Computed values

Sn₃Ag₂Ca (space group No. 191) was studied in PBEsol+SOC, where its computed E_gap equals 0.0 eV.
Within SevenNet-l3i5 (machine-learned potential), Pt₂ScSi₂ (space group No. 139) is found to have a lowest zone-center optical phonon frequency (negative if imaginary) of 54.35 cm-1.
Within r2SCAN meta-GGA, HfTiCN (space group No. 25) is found to have a crystal density of 9.212 g/cm3, a mean nearest-neighbor separation of 2.241 Å, an a of 2.786 Å, a cell length b of 3.082 Å, a lattice parameter c of 5.299 Å and an avg. NN distance at the Hf site (6 neighbors) of 2.276 Å.
Within HSE06 hybrid DFT, CuPd₅ (space group No. 123) is found to have a computed E_gap of 0.0 eV.
Within HSE06 hybrid DFT, AlIn₃Sb₂As₂ (space group No. 160) (biaxially strained by +2.4% in the (0001) plane) is found to have a density of states N(E) averaged over approximately E_F ± 0.2 eV of 0.025 states/eV per atom, an E(ε) − E(0) of 11.23 meV/atom and a ⟨σ_∥⟩ (tension positive) of 2.398 GPa.
Within PET-OMat-S (machine-learned potential), AlCo₂Ge₂ (space group No. 164) is found to have a bulk elastic modulus of 141 GPa.
Within r2SCAN meta-GGA, CdSiF6 (space group R-3) (remark: without LO-TO splitting) is found to have a highest-frequency Γ mode without LO–TO splitting of 711 cm-1.
Within HISS, RhNaTe₂ (space group No. 166) is found to have a computed E_gap of 0.8 eV.
Within DD-RSH-CAM, CaTeF6 (space group C2/m) is found to have a computed minimum direct band gap of 8.708 eV.
PbSnNi₂O₆ (space group No. 146) was studied in rev-vdW-DF2+U, where its computed E_gap equals 0.7 eV.
barium aluminum tantalate (space group No. 225) was studied in evGW0@PBEsol, where its computed E_gap equals 5.6 eV.
ordered Mg₀.₅Zn₀.₅Se (space group No. 31) was studied in B3PW91, where its cell volume per atom equals 23 Å³/atom.
Experimentally, unstrained GdScO3 (Pnma) has a highest zone-centre phonon of 669 cm⁻¹ (single crystal, polarized Raman scattering at room temperature). Within DFT (PBEsol), gadolinium scandium oxide (space group No. 62) (under uniaxial strain of -3% in the [001] direction, other dimensions fixed) (remark: without LO-TO splitting) is found to have a highest-frequency Γ mode without LO–TO splitting of 681 cm-1.
Within r2SCAN meta-GGA, Ag₂CaSe₂ (space group No. 164) is found to have a computed E_gap of 1.0 eV.
MoW₅ (space group No. 164) was studied in r2SCAN meta-GGA, where its cell volume per atom equals 16 Å³/atom.
GaNb (space group No. 63) (biaxially strained by -1.5% in the (010) plane) was studied in DFT-LDA, where its Fermi-surface average of v_F equals 4.697 10⁵ m/s, its E(ε) − E(0) equals 8.626 meV/atom and its ⟨σ_∥⟩ (tension positive) equals -5.503 GPa.
Within r2SCAN meta-GGA, GaAlCr₆N₂ (space group No. 225) is found to have a density of states N(E) averaged over approximately E_F ± 0.2 eV of 0.912 states/eV per atom.
Within r2SCAN+D3(BJ)-ATM, Ag₃NaRb₂Cs₂S₄ (space group No. 42) is found to have a CBM effective mass of 0.26 mₑ.
Within HISS, Ir₆Zr₂HfSc₃ (space group No. 12) is found to have a density of states N(E) averaged over approximately E_F ± 0.4 eV of 0.268 states/eV per atom and an alloy formation enthalpy from the Cmmm parent compounds ScHfIr₂ and ScZrIr₂ of 0.326 meV/atom.
Within OFR2, ZrIr7 (space group Fm-3m) is found to have a density of states N(E) averaged over approximately E_F ± 0.2 eV of 0.734 states/eV per atom.
Mo3Co3Al2 (space group R32) (at 4 GPa) was studied in r2SCAN meta-GGA, where its lowest zone-center optical phonon frequency (negative if imaginary) equals 83.57 cm-1.
GeSe₂O₈ (space group No. 12) was studied in DFT-LDA, where its directionally averaged hole effective mass (harmonic mean) equals 3.956 mₑ and its highest Gamma-point phonon wavenumber of the calculated cell equals 987.8 cm-1.
Within HSE06+BSE, CdAg₂GeCl₆ (space group No. 146) (constrained to the Ag₂PbGeCl₆ lattice) is found to have a lowest direct exciton binding energy of 0.715 eV, a lowest bright exciton energy of 3.013 eV and an index of refraction n at a wavelength of 589 nm accounting for electron-hole attraction of 2.161.
Zn3TaVO8 (space group Cmc21) was studied in DFT (PBEsol), where its mean clamped-ion dielectric constant equals 4.621 and its polarization-averaged long-wavelength refractive index equals 2.150.